alpha-Fe2O3 [R-3c, #167], (0001) biaxial strain, ε = +4.5% / r2SCAN / total magnetic moment per atom 0.00 μB/atom [experiment: unstrained Fe2O3 (α (hematite), R-3c): saturation moment per atom = 0.002 μB (in a saturating field, along perpendicular to [111], weak ferromagnetic moment of canted antiferromagnet)]
orthorhombic Fe9PtSn2 intermetallic [Cmmm, #65], under uniaxial strain of +1.2% in the [100] direction / PBEsol / unit-cell parameter a 5.323 Å / cell length b 15.85 Å / unit-cell parameter c 3.696 Å / volumetric mass density 9.963 g/cm^3 / mean nearest-neighbour distance 2.606 Å / minimum first-shell distance around Pt 2.601 Å
orthorhombic zirconium niobium silicide (ZrNb3Si4) [Pmm2, #25] / LDA / DOS within ~0.2 eV of EF 0.495 states/eV per atom
zirconium tin sulfide (ZrSn3S8), sheet, in-plane uniaxial ε = +1.5%, ⊥ shortest lattice translation, other dimensions kept constant / PBE / mean nearest-neighbour distance 2.581 Å / thickness between the outermost atoms 2.974 Å / minimum first-shell distance around Zr 2.571 Å / longest center-to-vertex distance in the Zr coordination polyhedron 2.644 Å
trigonal thallium gold indium chloride (Tl2AuInCl6) [P-3m1, #164] / MACE-MPA-0 (machine-learned potential) / formation energy per atom -0.92 eV atom⁻¹
NbMoSe2Te2 [P-6m2] / rev-vdW-DF2 / volumetric mass density 7.136 g/cm^3 / mean nearest-neighbour distance 2.669 Å / unit-cell parameter a 3.494 Å / unit-cell parameter c 13.25 Å / mean Nb-site bond distance (CN = 6) 2.615 Å
tetragonal MgEr2Ni2 intermetallic [P4/mbm, #127] / PBE / unit-cell parameter a 7.276 Å / unit-cell parameter c 3.701 Å
hexagonal calcium mercury lead selenide (CaHgPbSe3) [P-6, #174] / PBE0@PBE / theoretical minimum direct band gap 1.593 eV
2H-SiGe, under uniaxial strain of -3% in the [11-20] direction / GW (G0W0@PBE) / theoretical minimum direct band gap 0.790 eV
hexagonal BP [P-6m2, #187] / GFN1-xTB (tight binding) / cell volume per atom 15.9 Å³/atom [experiment: BP (F-43m): volume = 11.68 Å³/atom (diffraction)]
cubic sodium tantalum niobium oxide (Na2TaNbO6) [Fm-3m, #225], 12 GPa / PBEsol (remark: without LO-TO splitting) / highest Γ-point phonon frequency 1040 1/cm
CuI-V / PBE0 / theoretical minimum direct band gap 3.473 eV [experiment: CuI (γ, F-43m): band gap = 3.1 eV (direct)]
KBa4Bi3O [I4/mcm] / revPBE+D3(BJ) (remark: doubtful: it includes the strain energy of another functional's geometry) / formation energy per atom -1.27 eV atom⁻¹
tetragonal barium zirconium tin oxide (Ba3ZrSn2O9) [P4/mmm, #123] / PBEsol / formation energy per atom -2.67 eV atom⁻¹
Co [Fm-3m] / r2SCAN / bulk elastic modulus 210 GPa [experiment: bulk modulus = 182 GPa (300 K)]
tetragonal hafnium zirconium titanium oxide (HfZr2TiO8) [I-42m, #121] / PBEsol / electron effective mass m* 2.89 m_0
orthorhombic Cs2Ag8Te3Se3 [Pmm2, #25] / PBEsol / DOS within ~0.4 eV of EF 0.370 states/eV per atom
rocksalt MgO, 5 GPa / r2SCAN / static εr 9.0 [experiment: MgO (Fm-3m) at ambient pressure: static permittivity = 9.8 (at 10 GHz)]
cubic iridium silicide (IrSi) [Pm-3m, #221], 1.5 GPa / PBEsol / cell volume per atom 13.2 Å³/atom [experiment: IrSi (Pnma) at ambient pressure: volume = 13.99 Å³/atom (diffraction)]
hexagonal TiWCP [P-6m2, #187] / PET-MAD-S 1.6 (machine-learned potential) / lowest zone-centre optic mode frequency (negative when imaginary) 89.81 1/cm
In5GaN6 [P31m], +2% uniaxial strain along [1-100] / LDA (remark: doubtful: the gap is so narrow that the bands may be crossed or inverted) / theoretical minimum direct band gap 0.040 eV
trigonal indium aluminum antimonide (InAlSb2) [P3m1, #156], P3m1-ordered, unlike-pair fraction 33% / PBEsol / unit-cell parameter a 4.486 Å / unit-cell parameter c 21.96 Å / volumetric mass density 5.017 g/cm^3 / mean nearest-neighbour distance 2.714 Å
SrAl2SnO6 [P4/mmm], at 8 GPa / SevenNet-0 (machine-learned potential) / cell volume per atom 10.2 Å³/atom
trigonal Pb6S5Se [P-3m1, #164], (0001) biaxial strain, ε = +3% / PBE (remark: doubtful: the gap is so narrow that the bands may be inverted) / electron effective mass m* 0.16 m_0